Calculated properties

CsAsTeO6 (space group P6322)
functional: r²SCAN
energy of formation: -1.40 eV/atom

V(P$_2$)(PO$_4$) (space group P4/n, No. 85)
functional: r2SCAN+U
energy of formation: -1.58 eV/atom

hafnium oxide (HfO$_2$) (space group P$\bar{4}$3m, No. 215)
functional: HSE06
calculated band gap: 6.04 eV
lab value: HfO2 (phase not stated): band gap 5.8 eV (approximate)

Lu$_7$Te$_8$I$_5$ (space group Cm, No. 8)
functional: r2SCAN+D4
net moment: 0.00 μB/atom

La2Cu2O5 (space group I41/amd)
functional: a study of an altermagnet's splitting in HSE06 (with r2SCAN's k-mesh correction)
remark: from a coarse k-mesh
mean altermagnetic splitting in HSE06: 0.023 eV

BeSiO$_3$ (space group Cc, No. 9), spin polarisation off
functional: r²SCAN
shear modulus: 47 GPa
Young's modulus: 121 GPa

lithium calcium hafnium oxide (Li$_2$CaHfO$_4$) (space group I$\bar{4}$m2, No. 119)
functional: r²SCAN
energy of formation: -3.01 eV/atom

potassium sodium zinc antimonide (KNaZn$_2$Sb$_2$) (space group P$\bar{3}$m1, No. 164)
functional: r²SCAN
energy of formation: -0.48 eV/atom

Sr$_2$CoO$_2$(BO$_3$) (space group P1, No. 1)
functional: r2SCAN+U
density: 4.98 g/cm³

RbGeI$_3$ (space group Pm$\bar{3}$m, No. 221)
functional: HSEsol
volume: 39.6 Å³/atom
lab value: volume 43.07 Å³/atom (diffraction)

yttrium indium arsenide (Y$_2$InAs) (space group Cmcm, No. 63)
functional: r²SCAN
density: 5.75 g/cm³
energy above competing phases: 38 meV/atom
cohesive energy: 4.56 eV/atom
states at Fermi level: 0.52 per eV per atom

rubidium silver antimonide (RbAg$_6$Sb$_3$) (space group Cm, No. 8)
functional: PBEsol
energy of formation: -0.06 eV/atom